According to RPA@r2SCAN, KLiMgSe2 (space group I-4m2) has a formation energy of -1.50 eV/atom. According to DFT-r2SCAN, Rb2PdOSe (space group Imm2) has a volume of 24.1 Å³/atom. According to PBEsol+D3(BJ), cubic LaAlO3 (space group Pm-3m) has a mean electronic relative permittivity of 4.848, a long-wavelength refractive index (mean over directions) of 2.202 and a birefringence (extraordinary less ordinary index) of 0.000. As measured, LaAlO3 (R-3c) has a refractive index of 2 (at 1240 nm, spectroscopic ellipsometry). As measured, LaAlO3 (phase not stated) has an electronic permittivity of 4. At the BEEF-vdW level, Mg3Zr2TiPd6 (space group Immm) shows a formation energy of -0.64 eV/atom. At the PET-OMAD-S (machine-learned potential) level, Cd3AlB8 (space group P6/mmm) shows a formation energy of 0.37 eV/atom. According to DFT-PBEsol, SrCa4CdSe6 (space group C2/m) (remark: without LO-TO splitting) has a highest zone-center phonon frequency of 232 cm-1. According to DFT (LDA), MgCd4Se5 (space group I-4m2) has a formation energy of -0.67 eV/atom. According to SevenNet-l3i5 (machine-learned potential), YCo2B2 (space group Fddd) (remark: without LO-TO splitting) has a highest zone-center phonon frequency of 692 cm-1.